According to DFT (PBE), Nd6NiGe2S14 (P3) has a formation energy of -1.78 eV atom⁻¹. At the PET-OMat-S (machine-learned potential) level, Ba2HfO4 (I4/mmm) (uniaxial [001] strain of -3%, laterally clamped) shows a frequency of the lowest Γ-point optical mode (negative values denote imaginary frequencies) of 90.92 cm⁻¹. At the DFT-LDA level, rock-salt VC (Fm-3m) shows a mean atomic volume of 8.5 A^3/atom. As measured, VC (Fm-3m) has a volume of 9.14 Å³/atom (diffraction). According to MACE-MPA-0 (machine-learned potential), CsLiNiF6 (F-43m) has a frequency of the lowest Γ-point optical mode (negative values denote imaginary frequencies) of -125.3 cm⁻¹.